{"formula": "CoCu3Sn6(001)", "sg": "P21/c", "case": "13.7-Å-thick slab", "xc": "DFT (LDA)", "density of states within about 0.2 eV of the Fermi level [states/eV per atom]": 0.459}
{"formula": "Fe8N", "case": "(101) film, about 8 Å thick, with Al for the outermost Fe", "xc": "DFT-r2SCAN", "density of states within about 0.2 eV of the Fermi level [states/eV per atom]": 0.560, "spin polarisation near the Fermi level [%]": -53.74, "largest spin moment on one atom [μB]": 2.969}
{"formula": "NpB12(001)", "sg": "Fm-3m", "case": "7.4-Å-thick slab", "xc": "PBEsol+SOC", "remark": "doubtful", "density of states within about 0.2 eV of the Fermi level [states/eV per atom]": 0.567, "largest spin moment on one atom [μB]": 1.801, "largest orbital moment on one atom, in size [μB]": 1.261}
{"formula": "ScHfN2(110)", "sg": "P4/mmm", "case": "4.5-Å-thick slab", "xc": "r2SCAN+D3(BJ)+SOC", "density of states within about 0.2 eV of the Fermi level [states/eV per atom]": 0.377}
{"formula": "SrMg2Zn2(100)", "sg": "I4/mmm", "case": "6.6-Å-thick slab", "xc": "DFT-HSE06", "density of states within about 0.2 eV of the Fermi level [states/eV per atom]": 0.536}
{"formula": "InAuNiSn(010)", "sg": "C2/m", "case": "6.2-Å-thick slab", "xc": "r2SCAN+rVV10", "density of states within about 0.2 eV of the Fermi level [states/eV per atom]": 0.479}
{"formula": "rocksalt CrN", "sg": "Fm-3m", "xc": "DFT-HSE06", "remark": "not the ground state", "density of states within about 0.2 eV of the Fermi level [states/eV per atom]": 0.098, "spin polarisation near the Fermi level [%]": 77.56, "largest spin moment on one atom [μB]": 2.832, "expt.": "ordered moment 2.4 μB (for Cr, in the orthorhombic phase below the Néel point, by neutron diffraction)"}
{"formula": "Ta2Nb4CN5(100)", "sg": "C2/m", "case": "11.3-Å-thick slab", "xc": "DFT-r2SCAN", "density of states within about 0.2 eV of the Fermi level [states/eV per atom]": 0.287}